Crystal; Space group; System; Functional; Result; experimental value
CdHgZn2S4; P3m1; +2% biaxial strain in the (0001) plane; r²SCAN; "lattice parameter a 4.049 Å; lattice constant c 26.05 Å; mass density 5.135 g/cm3; mean distance to the closest neighbouring atom 2.412 Å; minimum distance from Cd to its nearest neighbors 2.520 Å; maximum distance from Cd to its first-shell neighbors 2.545 Å"; -
K3Fe2ZnF9; P4/mmm; -; PBE+U; "lattice parameter a 4.208 Å; lattice constant c 12.30 Å"; -
orthorhombic Ag2AuCuIn12; Pmm2; at 1 GPa; r²SCAN; "lattice parameter a 4.656 Å; b 5.948 Å; lattice constant c 13.88 Å; mass density 8.011 g/cm3; mean distance to the closest neighbouring atom 2.772 Å; minimum distance from In to its nearest neighbors 2.642 Å"; -
SnSi4C5; P3m1; -; PBE; "lattice parameter a 3.194 Å; lattice constant c 13.14 Å; mass density 4.165 g/cm3; mean distance to the closest neighbouring atom 1.910 Å; minimum distance from C to its nearest neighbors 1.850 Å; maximum distance from C to its first-shell neighbors 2.065 Å"; -
cubic CInLa3; Pm-3m; -; PBE; "lattice parameter a 5.243 Å; mass density 6.261 g/cm3; mean distance to the closest neighbouring atom 2.839 Å"; a = 5.197 Å
Nb7Co6; R-3m; +1% uniaxial strain along [0001]; PBEsol; "lattice parameter a 4.898 Å; lattice constant c 26.00 Å; mass density 9.258 g/cm3; mean distance to the closest neighbouring atom 2.523 Å; minimum distance from Nb to its nearest neighbors 2.501 Å; maximum distance from Nb to its first-shell neighbors 3.119 Å"; -
rhombohedral GaIn3N7Sc3; R3m; +2.25% biaxial strain in the (0001) plane; PBEsol; "lattice parameter a 3.272 Å; lattice constant c 54.02 Å; mass density 6.438 g/cm3; mean distance to the closest neighbouring atom 2.268 Å; minimum distance from Ga to its nearest neighbors 2.211 Å; maximum distance from Ga to its first-shell neighbors 2.215 Å"; -
rhombohedral PdRh; R-3m; +1.5% biaxial strain in the (0001) plane; PBEsol; "lattice parameter a 2.753 Å; lattice constant c 26.20 Å; mass density 12.13 g/cm3; mean distance to the closest neighbouring atom 2.666 Å; minimum distance from Pd to its nearest neighbors 2.713 Å; maximum distance from Pd to its first-shell neighbors 2.756 Å"; -